zinc-blende gallium monoarsenide, -2.4% uniaxial strain along [110] by PET-OMat-S (machine-learned potential) => mean phonon thermal conductivity κph at a temperature of 300 K 33.18 W/m-K, direction-averaged lattice contribution to the thermal conductivity at room temperature with every element isotopically pure 33.82 W/m-K [lab value: unstrained GaAs (F-43m): thermal conductivity 0.455 W/(cm K), or 45.5 W/(m K)]
rock-salt hafnium(IV) carbide (Fm3̄m) by r2SCAN (remark: without LO-TO splitting) => highest optical phonon frequency at Γ 420 1/cm
NiAl (P-6m2) by PBEsol => atomic volume 12 Å^3/atom [lab value: NiAl (Pm-3m): volume 11.96 Å³/atom (diffraction)]
W (Im-3m) by r2SCAN => D(E) averaged from about 0.2 eV below to about 0.2 eV above EF 0.390 states/eV per atom, mean Fermi velocity ⟨vF⟩ 8.567 10⁵ m/s
Sc4S3N (Pm-3m) by LDA (remark: doubtful: the cell and its end members may not have kept one structure) => ScS–ScN mixing energy (Fm3̄m endmembers as reference) 208.5 meV atom⁻¹
graphite (carbon) (P6₃/mmc), +1% biaxial strain in the (0001) plane, other dimensions held by HSE03 => computed Eg 0.0 eV [lab value: unstrained C (graphite, P63/mmc): band gap 0.0 eV (0 K)]
NiAg₂Al (F4̄3m), on the lattice of NiCu2Al by LDA => D(E) averaged from about 0.2 eV below to about 0.2 eV above EF 0.316 states/eV per atom, mean Fermi velocity ⟨vF⟩ 10.29 10⁵ m/s, highest spin moment of any atom 0.000 Bohr magnetons
MgZnSSe (Pmm2), +2.4% biaxial strain in the (010) plane by GLLB-SC => hole effective mass (harmonic mean over directions) 0.473 m₀
hexagonal close-packed elemental magnesium by PBE => atomic volume 23 Å^3/atom [lab value: volume 23.79 Å³/atom (diffraction)]
rock-salt magnesium selenide by PBE => atomic volume 21 Å^3/atom
GaAlN2 (P3m1) by GW (G₀W₀@PBE) => computed minimum direct band gap 4.284 eV
4H-Ag (P63/mmc) by EAM (force field) => atomic volume 17 Å^3/atom [lab value: volume 18.04 Å³/atom (diffraction)]
MgZnO2 (R-3m) by PBE0@PBE => computed Eg 5.2 eV [lab value: MgZnO2 (alloy, P63mc): band gap 4.5 eV (film)]
wurtzite indium mononitride, +2.4% uniaxial strain along [11-20] by PBEsol on HSE06 bands + spin-orbit coupling (remark: doubtful) => hole mobility along the stress direction at room temperature 49.93 cm²/Vs [lab value: unstrained InN (wurtzite, P63mc): hole mobility 30 cm²/(V s) (300 K)]
wurtzite BP (P63mc) by GFN1-xTB (tight binding) => computed Eg 2.6 eV [lab value: BP (F-43m): band gap 2.0 eV (298 K)]
AlB2-type TaB2 (P6/mmm) by PBE => D(E) averaged from about 0.4 eV below to about 0.4 eV above EF 0.332 states/eV per atom
Zr₂Ag (I4/mmm) by PET-OMat-S (machine-learned potential) => lowest zone-centre optic mode frequency (negative when imaginary) 111.1 1/cm
PtS (P42/mmc), -3% biaxial strain in the (001) plane by PBEsol => C33 364.2 GPa, C44 32.74 GPa, total energy per atom referenced to zero strain 17.23 meV atom⁻¹, mean in-plane stress (negative in compression) -4.781 GPa, Poisson's ratio (Voigt–Reuss–Hill average) 0.408, isotropic aggregate VP 4.408 km s⁻¹
MoSiAs (P4/nmm) by r2SCAN => D(E) averaged from about 0.2 eV below to about 0.2 eV above EF 0.538 states/eV per atom
Sc₂PC₂ (I4/mmm) by PET-OMAD-S (machine-learned potential) => lowest zone-centre optic mode frequency (negative when imaginary) -296.4 1/cm
KAuF6 (R-3m) by PBEsol (remark: doubtful) => average nearest-neighbor distance ⟨dNN⟩ 2.040 Å, ⟨d⟩ from the Au site to its 6 NNs 1.917 Å
AlP₃N₄ (P4̄3m) by PET-OMat-S (machine-learned potential) (remark: without LO-TO splitting) => highest optical phonon frequency at Γ 446 1/cm
D022 TiAl3 (I4/mmm) by PBEsol => basal-plane resistivity scaling figure of merit (ρ0λ) 14.09 10⁻¹⁶ Ω m², ρλ product along [001] 15.17 10⁻¹⁶ Ω m²
BeAlNi2 (Fm-3m) by PBEsol => atomic volume 10 Å^3/atom
ScInN₂ (P3m1), -3% biaxial strain in the (0001) plane, other dimensions held by LDA => total energy per atom referenced to zero strain 31.62 meV atom⁻¹, mean in-plane stress (negative in compression) -12.36 GPa
WSiC2 (P-4m2) by PBEsol (remark: without LO-TO splitting) => highest optical phonon frequency at Γ 717 1/cm
ScAuGe (P6₃mc), at 2.5 GPa by r2SCAN => atomic volume 18 Å^3/atom [lab value: ScAuGe (P63mc) at ambient pressure: volume 18.34 Å³/atom (diffraction)]
bcc molybdenum, +1.5% shear strain between [110] and [001] by RPBE => D(E) averaged from about 0.2 eV below to about 0.2 eV above EF 0.629 states/eV per atom, mean Fermi velocity ⟨vF⟩ 7.760 10⁵ m/s, polarization-averaged intraband plasma energy 8.443 eV, orientationally averaged ρλ figure of merit 6.141 10⁻¹⁶ Ω m², total energy per atom referenced to zero strain 1.282 meV atom⁻¹, shear stress component 1.601 GPa [lab value: Mo (Im-3m): product of resistivity and mean free path 6.2 10⁻¹⁶ Ω m² (film, 295 K, by Fuchs' model, Fuchs-Sondheimer fit of resistivity against thickness); unstrained Mo (Im-3m): plasma energy 7.5 eV]
CsCl-type caesium iodide by GW (G₀W₀@PBE) => computed minimum direct band gap 5.668 eV [lab value: band gap 6.3 eV (B2 (CsCl-type))]
rosiaite-type calcium metaantimonate by LDA (remark: doubtful) => hole effective mass (harmonic mean over directions) 3.008 m₀
rock-salt NbC (Fm-3m) by PBEsol => lattice parameter a 4.450 Å, crystallographic density Dx 7.909 g cm⁻³, average nearest-neighbor distance ⟨dNN⟩ 2.225 Å [lab value: a = 4.461 Å (γ, fcc (rock-salt)), density 7.82 g/cm³ (cubic, 298 K)]
W3Re (P42/mmc) by MACE-MPA-0 (machine-learned potential) => formation enthalpy 0.2 eV per atom